{"formula": "Fe3AuZn2", "sg": "P-3m1", "xc": "DFT (PBE)", "magnetization M [μB per atom]": 1.2}
{"formula": "ordered PtGe₀.₃₇₅Si₀.₆₂₅", "sg": "Pm, no. 6", "case": "biaxial ε_∥ = -0.5%, (001) plane", "xc": "PET-MAD-S 1.6 (machine-learned potential)", "E_strain [meV atom⁻¹]": 0.500, "mean in-plane stress σ_∥ (positive = tensile) [GPa]": -1.063}
{"formula": "TiCoNi₂Al₄", "sg": "Pm, no. 6", "xc": "PET-OMat-S (machine-learned potential)", "formation enthalpy [eV atom⁻¹]": -0.3}
{"formula": "CoZnAl", "sg": "F4̄3m, no. 216", "xc": "rSCAN", "volume [Å^3/atom]": 15}
{"formula": "HfSn₂S₅Se", "case": "sheet", "xc": "optB88-vdW", "remark": "doubtful", "conduction band minimum below the vacuum level [eV]": 6.0}
{"formula": "Ba2ZrTiO6", "sg": "Fm-3m", "xc": "DFT (PBE)", "volume [Å^3/atom]": 14}
{"formula": "wolframite-type scandium niobate", "case": "biaxial ε_∥ = +2%, (001) plane", "xc": "DFT (r2SCAN)", "volume [Å^3/atom]": 12}
{"formula": "K2SnCl6", "sg": "Fm-3m", "case": "+2.4% uniaxial strain along [110]", "experiment": "unstrained K2SnCl6 (cubic, Fm-3m): density = 2.71 g/cm³", "xc": "DFT (LDA)", "D_calc [g/cm3]": 3.025, "nearest-neighbor distance averaged over all atoms [Å]": 2.634, "minimum distance from Cl to its nearest neighbors [Å]": 2.410, "largest Cl–ligand distance in the first coordination shell [Å]": 2.420, "⟨ε_⊥⟩ [%]": -0.715}
{"formula": "hexagonal diamond (carbon)", "experiment": "a = 2.52, c = 4.12 Å (diffraction); C (graphite, P63/mmc): density = 2.2 g/cm³ (293 K, average)", "xc": "DFT (LDA)", "D_calc [g/cm3]": 3.592, "nearest-neighbor distance averaged over all atoms [Å]": 1.528, "cell parameter a [Å]": 2.488, "lattice parameter c [Å]": 4.144, "⟨d⟩ from the C site to its 4 NNs [Å]": 1.534}
{"formula": "IrCo₂", "sg": "P3̄m1, no. 164", "xc": "DFT (r2SCAN)", "remark": "not the ground state; doubtful: it includes the strain energy of another functional's geometry", "formation enthalpy [eV atom⁻¹]": 0.1}
{"formula": "BeZnSeTe", "sg": "Pmm2, no. 25", "case": "biaxial ε_∥ = +2.4%, (100) plane", "xc": "DFT (LDA)", "E_strain [meV atom⁻¹]": 5.684, "mean in-plane stress σ_∥ (positive = tensile) [GPa]": 1.689}
{"formula": "orthorhombic lanthanum chromite", "case": "(001)-layered antiferromagnetic order", "xc": "PBEsol+U", "remark": "doubtful: it includes the strain energy of another functional's geometry", "E − E(FM start) [meV per Cr atom]": -29.64}